Computed values

compound	space group	case	method	remark	ω_max(Γ) [cm^-1]	experiment
ordered Nb0.125Ta0.875	No. 123	-	PET-OMat-S (machine-learned potential)	without LO-TO splitting	182	-
Cs6OTe2	No. 164	-	DFT-PBEsol	without LO-TO splitting	220	-
Ta3CN2	No. 38	-	DFT-r2SCAN	without LO-TO splitting	754	-
CdHgZn2Se4	No. 8	-2% [100] uniaxial strain	DFT-r2SCAN	without LO-TO splitting	208	-
Rb4Au4Se2TeS	Imm2	-	DFT-r2SCAN	without LO-TO splitting	321	-
Hf2Ti2CN3	No. 25	-	DFT-PBEsol	without LO-TO splitting	665	-
LiBaAlSb2	No. 119	-	MACE-MPA-0 (machine-learned potential)	without LO-TO splitting	318	-
WMoSi2C4	No. 156	+1% [0001] uniaxial strain	DFT-PBEsol	without LO-TO splitting	803	-
ordered Mg0.5Hg0.5Te	No. 115	(001) plane strained biaxially by +0.5%	BLYP	without LO-TO splitting	238	-
BeZn3S4	No. 121	-	DFT-PBEsol	without LO-TO splitting	531	-
Hf3Cu2	No. 139	P = 4 GPa	DFT-HSE06	without LO-TO splitting	189	-
MgAgInTe3	No. 8	-	DFT-HSE06	without LO-TO splitting	257	-
Cd6ZnTe7	No. 160	-	DFT-PBEsol	without LO-TO splitting	183	-
SnGe2C5	No. 160	-	SevenNet-l3i5 (machine-learned potential)	without LO-TO splitting	1258	-
Ti3S5Se	No. 146	-	rVV10	without LO-TO splitting	342	-
Zn2PCl2	No. 12	lattice fixed to that of Hg2PCl2	DFT-PBEsol	without LO-TO splitting	391	-
BaPt3	No. 166	-	DFT-r2SCAN	without LO-TO splitting	163	-
KAgC2	P4/mmm	-1.5% biaxial strain in the (110) plane	DFT (LDA)	without LO-TO splitting	2061	unstrained KAgC2 (P4/mmm): highest zone-centre phonon 1963 cm⁻¹ (Raman)
Cs2PdS2	No. 71	-	DFT-PBEsol	without LO-TO splitting	316	-
Sb3GaS3Se3	R3	on the lattice of In3GaS3Se3	SevenNet-l3i5 (machine-learned potential)	without LO-TO splitting	276	-
Br2ICl	No. 12	(001) plane strained biaxially by -3%	HSE06+D3	without LO-TO splitting	279	-
CaAl2S4	No. 166	sheared by +4.5% between the [1-100] and [0001] axes	vdW-DF3-opt2	without LO-TO splitting	575	-
Hf2PdN	No. 160	-	DFT-PBEsol	without LO-TO splitting	534	-
LiAg2Si	No. 225	-	DFT-HSE06	without LO-TO splitting	337	-
SrPtTeO6	No. 149	(0001) plane strained biaxially by -4.5%, remaining dimensions unchanged	r²SCAN+D3(BJ)	without LO-TO splitting	737	-
θ-Al2O3	-	-1.5% [010] uniaxial strain	DFT-PBEsol	without LO-TO splitting	822	unstrained Al2O3 (corundum, R-3c): highest zone-centre phonon 751 cm⁻¹ (ceramic, Raman backscattering)
Hf3Se	No. 63	-	SevenNet-0 (machine-learned potential)	doubtful: it relaxed to a cell whose proportions differ from the given one's by over 8%; without LO-TO splitting	212	-
AlCoCuNi	No. 47	-	DFT-HSE06	doubtful; without LO-TO splitting	326	-
ZnS	No. 186	(0001) plane strained biaxially by +3%	DFT-r2SCAN	without LO-TO splitting	333	unstrained ZnS (F-43m): highest zone-centre phonon 278 cm⁻¹ (at 16 K, by Raman scattering)
Y2CdCu3	P4mm	-	PET-OMat-S (machine-learned potential)	without LO-TO splitting	190	-
TiCu3	No. 59	-1.5% [100] uniaxial strain	DFT-r2SCAN	without LO-TO splitting	282	-
Ag2CuAl	No. 10	-	DFT-PBEsol	without LO-TO splitting	276	-